Computed values

We ran PBE+U on LiNiVF7 (lithium nickel vanadium fluoride) in C2, #5 (element: Li) and found that its calculated energy gap Eg of the framework with all Li atoms removed is 1.58 eV.
When Tl2TeCl6 in Fm-3m, #225 is calculated with DD-r2SCANH with spin-orbit coupling, the DD-r²SCANH direct–fundamental gap difference Eg,dir − Eg is 0.27 eV.
When LaPt2Be2 intermetallic in Fddd, #70 is calculated with r²SCAN, the volume per atom is 17 Å³/atom.
We ran r²SCAN on Sr2Mn9Sn8 intermetallic in Cm, #8 (remark: the magnetic order is undecided) and found that its largest atomic magnetic moment is 3.89 μ_B, its μ_0M_s is 0.10 T, its Fermi-level spin polarization magnitude is 20 % and its magnetic energy difference ΔE = E_other − EFM (lowest-energy other order) is -38 meV per magnetic atom.
When YPtIn2 intermetallic in Cmcm, #63 is calculated with r²SCAN, the volume per atom is 22 Å³/atom.
When IrReO6 (iridium rhenium oxide) in R-3, #148 is calculated with r²SCAN, the magnetic moment per atom is 0.2 μB per atom.
We ran HSE on BiOsSe in P21/c and found that its calculated direct band gap is 1.48 eV.
When Li4Ni5Al11 intermetallic in I4/m, #87 is calculated with GGA-PBE, the ρ is 3.98 g/cc, the formation energy with respect to competing phases is 43 meV atom⁻¹, the cohesive energy is 3.81 eV per atom and the density of states at the Fermi level is 0.18 per eV per atom.
We ran r²SCAN on GdCuOSe in P4/nmm and found that its bulk modulus B is 89 GPa.
We ran r²SCAN on Ti4MoBeTe2 (titanium molybdenum beryllium telluride) in I4/mcm, #140 and found that its volume per atom is 17 Å³/atom.
We ran r²SCAN on LiSn4S8 (lithium tin sulfide) in P-3m1, #164 and found that its ρ is 4.00 g/cc, its formation energy with respect to competing phases is 45 meV atom⁻¹, its cohesive energy is 3.52 eV per atom and its density of states at the Fermi level is 0.25 per eV per atom.
As measured, Al2TiO5 (Cmcm) has a density of 3.7 g/cm³. We ran r²SCAN on beta-dialuminium titanium pentaoxide in Cmcm, #63 and found that its ρ is 3.72 g/cc, its formation energy with respect to competing phases is 22 meV atom⁻¹ and its cohesive energy is 6.55 eV per atom.
We ran a fit to the RPA's screening (on r2SCAN's bands) on MgZn3S4 (magnesium zinc sulfide) in P-43m, #215 and found that its inverse screening length is 1.26 Å⁻¹.
We ran r2SCAN+rVV10 on Ca4SbAsO in Pnma, #62 and found that its ρ is 3.53 g/cc, its formation energy with respect to competing phases is 81 meV atom⁻¹ and its cohesive energy is 4.36 eV per atom.
When Fe3Ti3O10 (iron titanium oxide) in Cm, #8 is calculated with r2SCAN+U, the largest atomic magnetic moment is 3.86 μ_B, the μ_0M_s is 0.00 T and the magnetic energy difference ΔE = E_other − EFM (lowest-energy other order) is -116 meV per magnetic atom.
When CsAg2GaF6 (cesium silver gallium fluoride) in R3, #146 is calculated with r2SCAN+rVV10, the E_form is -2.3 eV per atom.
We ran HSE on Cs2CaH4 in I4/mmm and found that its calculated band gap Eg is 4.1 eV.
When CuOsO2 (copper osmium oxide) in R-3m, #166 (NSP calculation) is calculated with r²SCAN, the E_form is -0.4 eV per atom.
We ran r²SCAN on Sr2(SO4)F2 in C2/c, #15 and found that its volume per atom is 14 Å³/atom.
When SmYSb (samarium yttrium antimonide) in I4/mmm, #139 is calculated with r²SCAN, the ρ is 6.81 g/cc, the formation energy with respect to competing phases is 19 meV atom⁻¹ and the density of states at the Fermi level is 0.92 per eV per atom.
When CaHfF6 in Fm-3m is calculated with G0W0 from r2SCAN, the offset of the lowest direct bandgap above the fundamental bandgap in one-shot GW before excitonic corrections is 0.00 eV.
Measurements on YbOCl (R-3m) find a formation enthalpy of -3.324 eV/atom (powder, average of published experimental values). We ran r²SCAN on ytterbium oxide chloride in P4/nmm, #129 and found that its E_form is -3.0 eV per atom.
We ran r²SCAN on OsReO6 (osmium rhenium oxide) in Fm-3m, #225 and found that its magnetic moment per atom is 0.0 μB per atom.
When Li2CuAuO4 (lithium copper gold oxide) in P4_2/mnm, #136 is calculated with r²SCAN, the ρ is 6.59 g/cc, the formation energy with respect to competing phases is 26 meV atom⁻¹ and the cohesive energy is 3.86 eV per atom.